{"formula": "PbO", "sg": "Ibam", "xc": "r²SCAN+rVV10", "cell volume per atom [Å³/atom]": 19, "experiment": "PbO (P4/nmm): volume 19.84 Å³/atom (diffraction)"}
{"formula": "chalcopyrite CuAlS₂", "sg": "I4̄2d", "xc": "DFT (r2SCAN)", "cell volume per atom [Å³/atom]": 18, "experiment": "volume 18.38 Å³/atom (diffraction)"}